Calculations on RuCu (P-6m2) with PET-OMAD-S (machine-learned potential) yield a volume per atom of 12.6 Å^3/atom.
Calculations on ordered CdS0.75Se0.25 (P-43m) with PBE+D3 yield a volume per atom of 26.0 Å^3/atom.
Calculations on magnesium metagermanate ilmenite (at 4 GPa) with PBEsol yield a volume per atom of 9.6 Å^3/atom. In experiments on MgGeO3 (R-3) at ambient pressure, the volume is 9.67 Å³/atom (diffraction).
With PBEsol, we obtain for NaNbS2 (P63/mmc) a volume per atom of 17.5 Å^3/atom. Experimentally, it has a volume of 17.81 Å³/atom (diffraction).
With LDA, we obtain for wurtzite magnesium telluride (P63mc) a volume per atom of 32.3 Å^3/atom. In the lab, it shows a volume of 33.00 Å³/atom (diffraction).
With PBEsol, we obtain for ordered Nb0.5Ta0.5W (P4/mmm) a volume per atom of 16.5 Å^3/atom.
With PBEsol, we obtain for Li3Au (Fm-3m) (+3% uniaxial strain along [001]) a volume per atom of 15.0 Å^3/atom. In the lab, unstrained Li3Au (Fm-3m) shows a volume of 15.64 Å³/atom (diffraction).
Calculations on CaAuAs (F-43m) with PET-OMAD-S (machine-learned potential) yield a volume per atom of 22.7 Å^3/atom.
With PBEsol, we obtain for carbon (Fd-3m) (-1% biaxial strain in the (001) plane) a volume per atom of 5.5 Å^3/atom. In the lab, unstrained C (Fd-3m) shows a volume of 5.67 Å³/atom (293 K, diffraction).
Calculations on MgCu2-type ZrW2 with PBE yield a volume per atom of 18.7 Å^3/atom. When it is measured, the volume is 18.36 Å³/atom (diffraction).
Calculations on wurtzite ZnTe (P63mc) (-3.6% biaxial strain in the (0001) plane) with PBEsol yield a volume per atom of 26.5 Å^3/atom. When unstrained ZnTe (P63mc) is measured, the volume is 27.59 Å³/atom (diffraction).
With PBEsol, we obtain for MgGeN2 (R-3m) a volume per atom of 9.5 Å^3/atom.
Calculations on AlB2-type ScB2 (P6/mmm) (at 3 GPa) with r²SCAN yield a volume per atom of 9.9 Å^3/atom. Experiment gives ScB2 (P6/mmm) at ambient pressure a volume of 10.08 Å³/atom (diffraction).
Calculations on KI (Fm-3m) (at 1 GPa) with PBEsol yield a volume per atom of 40.3 Å^3/atom. When KI (Fm-3m) at ambient pressure is measured, the volume is 44.09 Å³/atom (diffraction).
With r²SCAN, we obtain for rock-salt strontium telluride (at 2 GPa) a volume per atom of 35.8 Å^3/atom.
Calculations on ordered Hf0.25Ti0.75N (Cmmm) with PBE yield a volume per atom of 10.3 Å^3/atom.
Calculations on NaInSe2 (C2/m) with PBEsol yield a volume per atom of 23.8 Å^3/atom. Experiment gives NaInSe2 (R-3m) a volume of 23.79 Å³/atom (diffraction).
Calculations on Cr3Ge (Pm-3n) with PBEsol yield a volume per atom of 11.6 Å^3/atom.
With r²SCAN, we obtain for K2CaMgF6 (Fm-3m) a volume per atom of 14.7 Å^3/atom.
Calculations on CsCl-type IrAl with LDA yield a volume per atom of 13.2 Å^3/atom.
Calculations on wurtzite cadmium telluride (at 3 GPa) with PBEsol yield a volume per atom of 32.2 Å^3/atom. Experimentally, CdTe (F-43m) at ambient pressure has a volume of 34.01 Å³/atom (diffraction).
With PBEsol, we obtain for CaZn2Sb2 (P-3m1) (-1% biaxial strain in the (0001) plane) a volume per atom of 24.4 Å^3/atom. Experimentally, unstrained CaZn2Sb2 (P-3m1) has a volume of 25.50 Å³/atom (diffraction).
With optB88-vdW, we obtain for BaSn (Cmcm) a volume per atom of 40.9 Å^3/atom. Measurements on it find a volume of 38.53 Å³/atom (diffraction).
Calculations on NaCl-type sodium hydride with revTPSS yield a volume per atom of 13.7 Å^3/atom. In the lab, NaH (Fm-3m) shows a volume of 14.53 Å³/atom (diffraction).
With PBEsol, we obtain for cobalt aluminide (R-3m) a volume per atom of 11.2 Å^3/atom.
Calculations on MoTaC2 (P-3m1) with LDA yield a volume per atom of 10.7 Å^3/atom.
Calculations on ordered CdS0.5Te0.5 (P-4m2) (+0.75% biaxial strain in the (001) plane) with PET-OMat-S (machine-learned potential) yield a volume per atom of 31.1 Å^3/atom.
With PBEsol, we obtain for HfSnC2 (P-4m2) a volume per atom of 15.9 Å^3/atom.
Calculations on delta-Al3Ni2 (P-3m1) (at 4 GPa) with PBEsol yield a volume per atom of 13.1 Å^3/atom.
Calculations on B1 lithium bromide with r²SCAN yield a volume per atom of 20.8 Å^3/atom. In experiments on LiBr (Fm-3m), the volume is 20.81 Å³/atom (diffraction).
Calculations on ZnO (F-43m) (+1% uniaxial strain along [001]) with PET-MAD-S 1.6+D3(BJ) (machine-learned potential) yield a volume per atom of 11.7 Å^3/atom. In the lab, unstrained ZnO (P63mc) shows a volume of 11.90 Å³/atom (293 K, diffraction).
Calculations on rock-salt ScAs (Fm-3m) (at 2 GPa) with MACE-MPA-0 (machine-learned potential) yield a volume per atom of 20.2 Å^3/atom. Measurements on ScAs (Fm-3m) at ambient pressure find a volume of 20.39 Å³/atom (diffraction).